Q: What does r2SCAN+D4 give for dolerophanite (Cu2O5S)?
A: The lattice parameter a is 9.300 angstrom, the cell parameter along the b axis is 6.273 angstrom, the lattice parameter c is 7.584 angstrom and the unit-cell angle β is 122.02 °.
Experiment gives it a = 9.37, b = 6.319, c = 7.639 Å (on the paper's own axes).

Task: estimate the HSE06+D3 result for Ba (Im-3m).
Answer: lattice parameter a 4.949 angstrom
In the lab, it shows a = 5.025 Å (293 K).

Task: estimate the BLYP result for PrRu4P12 (Im-3).
Answer: lattice parameter a 8.260 angstrom
In experiments on it, a = 8.042 Å (filled skutterudite).

Task: estimate the HSE06 result for parascandolaite (F3KMg).
Answer: lattice parameter a 4.005 angstrom
In experiments on it, a = 4.01 Å (perovskite, cubic or pseudocubic cell).

Task: estimate the r2SCAN result for Os2Si3 (Pbcn).
Answer: lattice parameter a 11.193 angstrom, cell parameter along the b axis 8.964 angstrom and lattice parameter c 5.594 angstrom
In the lab, Os2Si3 (Pbcn) shows a = 11.094, b = 8.927, c = 5.551 Å (diffraction, on the paper's own axes).

Task: estimate the RPBE result for PrB6 (Pm-3m).
Answer: lattice parameter a 4.173 angstrom
Experimentally, it has a = 4.129 Å (CaB6 type).

Q: What does r2SCAN give for δ-AuSn (P63/mmc, hexagonal)?
A: The lattice parameter a is 4.355 angstrom and the lattice parameter c is 5.602 angstrom.
As measured, it has a = 4.314, c = 5.512 Å (NiAs type).

Task: estimate the AM05 result for chalcopyrite AgAlSe2 (I-42d).
Answer: lattice parameter a 5.929 angstrom and lattice parameter c 11.058 angstrom
Measurements on it find a = 5.968, c = 10.77 Å (chalcopyrite, 298 K).